First-principles data

Within PBEsol, BInSb$_{2}$ (P-4m2) is found to have a V/N of 25.4 Å3/atom.
Hf3Zr3O2 (P321) (1 + 1 superlattice) was studied in PBEsol, where its V/N equals 17.0 Å3/atom.
Pb2Si2CGe3 (Pmm2) was studied in PBEsol, where its V/N equals 22.7 Å3/atom.
Within PBEsol, AgAuNi$_{2}$Pd$_{2}$Sn$_{2}$ (P3m1) (2 + 2 superlattice) is found to have a V/N of 17.8 Å3/atom.
Within PBEsol, PbSeSnTe (P2$_{1}$/m) (2 + 2 superlattice) is found to have a V/N of 29.7 Å3/atom.
Within LDA, wurtzite MgSe (P63mc) is found to have a V/N of 25.3 Å3/atom.
Within PBEsol, CoFe$_{3}$MnNi$_{3}$ (Pmm2) (2 + 2 superlattice) is found to have a V/N of 11.0 Å3/atom.
PdPtGeSi (P21) (2 + 2 superlattice) was studied in PBE, where its V/N equals 16.0 Å3/atom.
Within PBEsol, AsNaSe$_{2}$ (Cm) is found to have a V/N of 24.2 Å3/atom. Measurements on AsNaSe2 (Pc) find a volume of 25.47 Å³/atom (100 K, diffraction).
Cd$_{2}$SSeTeZn (Pmm2) (1 + 1 superlattice) was studied in PBE, where its V/N equals 28.4 Å3/atom.
HfZrV2Si2Ge2 (Pmm2) (1 + 1 superlattice) was studied in MACE-MPA-0 (machine-learned potential) (remark: doubtful: it relaxed to a cell whose proportions differ from the given one's by over 8%), where its V/N equals 16.7 Å3/atom.
LiNbNCl (P-6m2) was studied in PBEsol, where its V/N equals 13.2 Å3/atom.